First-principles data

With r2SCAN0, we obtain for Cd5HgS3TeSe2 [Cm] (remark: doubtful: it includes the strain energy of another functional's geometry) an energy of mixing from Cd5HgS3Te3 and Cd5HgS3Se3 in the Cm structure of 10.28 meV/atom.
Calculations on the (110) surface of TiTa2 [I4/mmm] (13.9 Å film) with vdW-DF-C09 yield a work function of 4.29 eV.
With r²SCAN, we obtain for Fe-site Al (Al(Fe)) (12-fold site) in Fe2Ge [P-62m] (1 in 18) (remark: doubtful: the cells may differ in a second way, such as a distortion that only some of them made, so their differences needn't come from the stated change) a density of states within about 0.4 eV of the Fermi level of 0.553 states/eV per atom, a spin polarisation near the Fermi level of -39.79 %, a net spin moment of the cell of 36.9 μB and a largest spin moment on one atom of 2.711 μB.
With r²SCAN, we obtain for Mg-site In (In(Mg)) in MgMoPt6 [P4/mmm] (1 in 4) a lattice constant a of 3.939 Å, a lattice constant c of 7.912 Å, a mean distance from the doped site to its 12 nearest neighbours of 2.841 Å and a change in volume per atom of 0.882 %.
With DD-RSH-CAM, we obtain for Ca substituting for Sr (site 2 of 2) in alpha-SrSiO3 [C2/c] (1 in 6) a theoretical widest gap near the Fermi level of 8.997 eV and a theoretical gap between filled and empty levels of 8.997 eV.
Calculations on the (11-20) surface of CsLaTe2 [R3m] (7.0 Å film) with HSE yield a theoretical smallest direct gap of 2.026 eV.
With r²SCAN, we obtain for MnP-type NiSi an energy of formation of -0.48 eV per atom. In the lab, NiSi (Pnma) shows a formation enthalpy of -86.3 kJ/mol.
With GGA-PBEsol, we obtain for a neutral Al vacancy (V(Al)) in InGa2AlP4 [I-4] (40-atom cell) (remark: doubtful: the moment doesn't fit the electron count, so bands are partly filled on this k-mesh) a net spin moment of the cell of 0.524 μB and a largest spin moment on one atom of 0.047 μB.